[r²SCAN, Reuss's bound at 300 K] BaMgSi (P4/nmm): Reuss bulk modulus at 300 K by r2SCAN = 33.9 GPa
[r²SCAN, Reuss's bound at 300 K] ZrGeO4 (I41/a): Reuss bulk modulus at 300 K by r2SCAN = 217.0 GPa [measured: bulk modulus 238 GPa (high-pressure angle-dispersive powder X-ray diffraction)]